Computed values

famatinite Cu3SbS4, -1% uniaxial strain parallel to [100] by r2SCAN -> lattice constant c 10.78 Å, density 4.734 g/cm³, mean distance to the nearest neighbour 2.305 Å, shortest distance from Cu to its first shell of neighbours 2.285 Å, longest distance from Cu to its first shell of neighbours 2.295 Å, mean transverse strain 0.386 % [experimental value: unstrained Cu3SbS4 (famatinite, I-42m): density = 4.52 g/cm³ (given as specific gravity); unstrained Cu3SbS4 (tetragonal famatinite, I-42m): a = 5.384, c = 10.762 Å (ceramic, 300 K, powder XRD)]
ZnWO4 (P2/c), -2% uniaxial strain along [010] by PBEsol -> computed smallest direct gap 2.910 eV
Al4PAs2Sb (I-4) by PBEsol -> formation energy -0.4 eV per atom
NiAs-type TiS, applied [11-20]–[1-100] shear of +3% by PET-OMat-S (machine-learned potential) (remark: without LO-TO splitting) -> highest zone-center phonon frequency 367 cm⁻¹
LiAlS2 (R-3m) by B1WC -> computed smallest direct gap 3.467 eV
K2HfH6 (P-62m) by DD-r2SCANH -> computed smallest direct gap 6.503 eV
TaMoZnPt (Pmmm) by r2SCAN -> volume 15 Å³ per atom
CrIr3 (Pm-3m), -1.5% biaxial strain in the (110) plane by PBEsol -> volume 13 Å³ per atom
C2N2 (Pbca), at 1 GPa by rVV10 -> volume 15 Å³ per atom
AgInSe2 (R-3m), under uniaxial strain of +1.5% in the [1-100] direction, other dimensions fixed by LDA -> density of states within about 0.2 eV of the Fermi level 0.357 states/eV per atom, mean Fermi velocity 4.143 10⁵ m/s, energy relative to the unstrained cell 1.777 meV/atom, uniaxial stress, positive in tension 1.769 GPa
K2PtSb2 (Cmcm) by r2SCAN -> mean electron effective mass 0.17 electron masses
VHf2WC4 (Pmmm) by r2SCAN -> volume 11 Å³ per atom
Cd7S3SeTe3 (R3m) by r2SCAN -> hole mass (harmonic mean over directions) 0.263 m_e
ordered InP0.5Sb0.5 (C2/m) by HSE06 -> volume 24 Å³ per atom
sulvanite Cu3NbTe4 by PET-MAD-S 1.6 (machine-learned potential) -> mean lattice thermal conductivity at 300 K 6.192 W/(m K), mean lattice thermal conductivity at 300 K with a single isotope of each element 6.324 W/(m K)
Sc2HfS4 (Cmmm) by HSE06 -> volume 20 Å³ per atom
CdAl4As4S (R3m), -0.75% (0001) biaxial strain by r2SCAN0 -> computed smallest direct gap 3.369 eV
ordered GaAs0.75Sb0.25 (R3m) by HSE06 -> volume 24 Å³ per atom
Li6AgAuO2 (P-6m2) by r2SCAN -> hole mass (harmonic mean over directions) 0.147 m_e
MgBi2O6 (P42/mnm), +0.5% (001) biaxial strain by PET-OMat-S (machine-learned potential) (remark: without LO-TO splitting) -> highest zone-center phonon frequency 614 cm⁻¹
ordered Cd0.25Zn0.75S (R3m), pressure: 3 GPa by r2SCAN -> lowest optical phonon at the zone centre (negative if imaginary) 37.43 cm⁻¹
LaBiAl2O6 (R3), +2% (0001) biaxial strain by CAM-B3LYP+SOC -> computed smallest direct gap 6.843 eV
L12 Pd3Sn (Pm-3m) by r2SCAN -> lattice constant a 4.007 Å, density 11.30 g/cm³, mean distance to the nearest neighbour 2.834 Å, mean distance from Pd to its 12 nearest neighbours 2.834 Å [experimental value: a = 3.975 Å]
ScZnAlO4 (R3m), -3.6% uniaxial strain along [0001] by PBEsol+U -> computed band gap 3.5 eV